We ran DFT (PBE) on ordered CuIn0.5Ga0.5O2 (space group P-6m2, #187) (uniaxial [0001] strain of -0.75%) and found that its unit-cell edge length a is 3.196 Å, its lattice parameter c is 23.11 Å, its crystal density is 6.102 g/cm3, its mean distance to the closest neighbouring atom is 1.915 Å, its shortest O–X distance (X in the first shell) is 1.846 Å and its longest O–X distance (X = first-shell neighbor) is 2.075 Å.
When Na5LiSe6 (space group P-62m, #189) (at 1.5 GPa) is calculated with DFT (PBEsol), the unit-cell edge length a is 7.698 Å, the lattice parameter c is 5.397 Å, the crystal density is 3.571 g/cm3, the mean distance to the closest neighbouring atom is 2.682 Å, the shortest Se–X distance (X in the first shell) is 2.469 Å and the longest Se–X distance (X = first-shell neighbor) is 2.994 Å.
We ran DFT (r2SCAN) on Mg2Zn2S3Se (space group P3m1) and found that its unit-cell edge length a is 3.958 Å, its lattice parameter c is 12.92 Å, its crystal density is 3.359 g/cm3 and its mean distance to the closest neighbouring atom is 2.398 Å.
When Ga2AlBN4 (space group P3m1, #156) (at 4 GPa) is calculated with DFT (PBEsol), the unit-cell edge length a is 3.000 Å, the lattice parameter c is 9.862 Å, the crystal density is 5.038 g/cm3, the mean distance to the closest neighbouring atom is 1.770 Å, the shortest Al–X distance (X in the first shell) is 1.854 Å and the longest Al–X distance (X = first-shell neighbor) is 1.855 Å.
When NbCoCu (space group Imma, #74) (under biaxial strain of +0.8% in the (001) plane) is calculated with DFT (PBEsol), the unit-cell edge length a is 4.716 Å, the cell length b is 4.881 Å, the lattice parameter c is 6.699 Å, the crystal density is 9.277 g/cm3, the mean distance to the closest neighbouring atom is 2.505 Å and the shortest Cu–X distance (X in the first shell) is 2.358 Å.
When LiNbO3-type MgSiO3 is calculated with DFT (PBEsol), the unit-cell edge length a is 4.846 Å, the lattice parameter c is 12.42 Å, the crystal density is 3.960 g/cm3 and the mean distance to the closest neighbouring atom is 1.811 Å. Measurements on MgSiO3 (enstatite, Pbca) find a density of 3190 kg/m³.
When Ag9InSnBi (space group P3m1) is calculated with DFT (PBE), the unit-cell edge length a is 6.080 Å, the lattice parameter c is 7.455 Å, the crystal density is 9.832 g/cm3, the mean distance to the closest neighbouring atom is 2.990 Å, the shortest Sn–X distance (X in the first shell) is 3.002 Å and the longest Sn–X distance (X = first-shell neighbor) is 3.041 Å.
We ran DFT (PBEsol) on PtNiAl3 (space group P3m1, #156) (under biaxial strain of -1.5% in the (11-20) plane) and found that its unit-cell edge length a is 4.074 Å, its lattice parameter c is 4.964 Å, its crystal density is 7.688 g/cm3, its mean distance to the closest neighbouring atom is 2.435 Å, its shortest Pt–X distance (X in the first shell) is 2.463 Å and its longest Pt–X distance (X = first-shell neighbor) is 2.828 Å.
When PdSn4 (space group Ccce) is calculated with DFT (r2SCAN), the unit-cell edge length a is 6.467 Å, the cell length b is 11.61 Å, the lattice parameter c is 6.447 Å, the crystal density is 7.978 g/cm3, the mean distance to the closest neighbouring atom is 2.805 Å and the shortest Sn–X distance (X in the first shell) is 2.805 Å. Experiment gives it a = 6.441 Å (298 K, Bond X-ray diffractometry, on the paper's own axes).
When Ge2SiN4 (space group Cc, #9) is calculated with DFT (r2SCAN), the unit-cell edge length a is 6.719 Å, the cell length b is 9.439 Å, the lattice parameter c is 5.781 Å, the crystal density is 5.099 g/cm3, the mean distance to the closest neighbouring atom is 1.778 Å and the lattice angle β of the conventional cell is 125.4 °.
We ran DFT (PBE) on Al6Se7 (space group P21/m, #11) (under biaxial strain of -1% in the (100) plane) and found that its unit-cell edge length a is 8.930 Å, its cell length b is 3.785 Å, its lattice parameter c is 16.71 Å, its crystal density is 4.268 g/cm3, its mean distance to the closest neighbouring atom is 2.544 Å and its shortest Se–X distance (X in the first shell) is 2.482 Å.
We ran DFT (PBEsol) on AlB4N5 (space group R3m) and found that its unit-cell edge length a is 2.665 Å, its lattice parameter c is 32.90 Å, its crystal density is 3.454 g/cm3 and its mean distance to the closest neighbouring atom is 1.569 Å.
When B2NAs (space group C2/m, #12) is calculated with r2SCAN+rVV10, the unit-cell edge length a is 12.77 Å, the cell length b is 2.637 Å, the lattice parameter c is 5.336 Å and the lattice angle β of the conventional cell is 105.9 °.
When NaLaTi2O6 (space group I-42m, #121) (under biaxial strain of +1.2% in the (001) plane) is calculated with DFT (PBEsol), the unit-cell edge length a is 5.470 Å, the lattice parameter c is 7.734 Å, the crystal density is 5.075 g/cm3, the mean distance to the closest neighbouring atom is 2.060 Å, the shortest La–X distance (X in the first shell) is 2.473 Å and the longest La–X distance (X = first-shell neighbor) is 2.735 Å.
When GeBi4Te7 (space group P-3m1, #164) (at 2 GPa) is calculated with rVV10, the unit-cell edge length a is 4.397 Å, the lattice parameter c is 23.74 Å, the crystal density is 7.526 g/cm3, the mean distance to the closest neighbouring atom is 3.091 Å, the shortest Te–X distance (X in the first shell) is 3.032 Å and the longest Te–X distance (X = first-shell neighbor) is 3.282 Å. Measurements on GeBi4Te7 (hexagonal, P-3m1) at ambient pressure find a density of 7.61 g/cm³. Measurements on GeBi4Te7 (trigonal, P-3m1) at ambient pressure find a = 4.348 Å.
When VMoN2 (space group P4/mmm) is calculated with DFT (PBEsol), the unit-cell edge length a is 2.974 Å, the lattice parameter c is 4.189 Å, the crystal density is 7.839 g/cm3, the mean distance to the closest neighbouring atom is 2.094 Å, the shortest Mo–X distance (X in the first shell) is 2.094 Å and the longest Mo–X distance (X = first-shell neighbor) is 2.103 Å.